## hexagonal CrV2WN4 [P-6m2, #187], +1.5% uniaxial strain along [0001]
PBEsol results
atomic volume: 9 Å^3/atom

## orthorhombic CsRbAgBi [Ama2, #40]
HSE06 results
atomic volume: 43 Å^3/atom

## tetragonal Pb3CdSe4 [P4/mmm, #123], +1% biaxial strain in the (100) plane
MACE-MPA-0 (machine-learned potential) results
atomic volume: 29 Å^3/atom

## alpha-ThSi2-type SrSi2
r2SCAN results
atomic volume: 23 Å^3/atom
observed: volume 22.63 Å³/atom (diffraction)

## hexagonal PuNi5 [P6/mmm, #191], +1% biaxial strain in the (0001) plane
MACE-MPA-0 (machine-learned potential) results
atomic volume: 14 Å^3/atom
observed: unstrained PuNi5 (P6/mmm): volume 13.62 Å³/atom (diffraction)

## hexagonal Mg3La3NiPd2 [P-62m, #189]
r2SCAN results
atomic volume: 24 Å^3/atom

## tetragonal MnPd4CuGa2 [P4/mmm, #123], at 3 GPa
PBEsol results
atomic volume: 14 Å^3/atom

## C7H10O5 [P21], at 1.5 GPa
PET-OMAD-S+D3(BJ) (machine-learned potential) results
atomic volume: 8 Å^3/atom
observed: C7H10O5 (P21) at ambient pressure: volume 9.03 Å³/atom (100 K, diffraction)

## tetragonal Ti8AgAuIn6 [I4/mmm, #139]
r2SCAN results
atomic volume: 18 Å^3/atom

## monoclinic Al3BNP3 [Cm, #8], -2% biaxial strain in the (010) plane
PBEsol results
atomic volume: 15 Å^3/atom

## La3Mg4Lu [P4/mmm]
r2SCAN results
atomic volume: 30 Å^3/atom

## orthorhombic Ca2CdSbBi [Cmc21, #36]
HSE06 results
atomic volume: 31 Å^3/atom